First-principles data

Q: What does LDA give for Ge3Cl8 (space group P21/c) (-0.8% uniaxial strain along [010])?
A: The harmonic mean of the directional hole effective masses is 1.368 m_0.

Task: estimate the PBE result for GeO<sub>7</sub>SiY<sub>2</sub> (space group Cm) (remark: doubtful).
Answer: harmonic mean of the directional hole effective masses 3.120 m_0

Task: estimate the TPSS result for BaO<sub>6</sub>PbSrTi (space group Pmm2) ((001)-plane biaxial strain: +2.4%) (remark: doubtful).
Answer: harmonic mean of the directional hole effective masses 1.191 m_0

Q: What does r2SCAN give for Th2CeO6 (space group Immm) (remark: doubtful)?
A: The harmonic mean of the directional hole effective masses is 1.293 m_0.

Task: estimate the LDA result for C<sub>2</sub>CaK<sub>2</sub>O<sub>6</sub> (space group R-3m) ((0001)-plane biaxial strain: +1.5%).
Answer: harmonic mean of the directional hole effective masses 2.101 m_0, strain energy 2.148 meV atom⁻¹ and mean in-plane normal stress in the tension-positive convention 2.072 GPa

Task: estimate the r2SCAN result for ordered Mg<sub>0.5</sub>Zn<sub>0.5</sub>Sc<sub>2</sub>O<sub>4</sub> (space group F-43m) ([001] axis strained uniaxially by -2.4%).
Answer: harmonic mean of the directional hole effective masses 1.317 m_0, strain energy 3.523 meV atom⁻¹ and uniaxial normal stress (compression negative) -3.706 GPa

Q: What does PBE give for As<sub>4</sub>InLiSn<sub>2</sub> (space group I-4) (at 3 gigapascals)?
A: The harmonic mean of the directional hole effective masses is 0.121 m_0.

As measured, CuAlO2 (R-3m) has a hole mass of 0.9 m_e (delafossite 3R, single crystal, in the basal plane, 300 K, ARPES).
Q: What does WC give for 3R-cuprous aluminate (remark: doubtful)?
A: The harmonic mean of the directional hole effective masses is 1.555 m_0.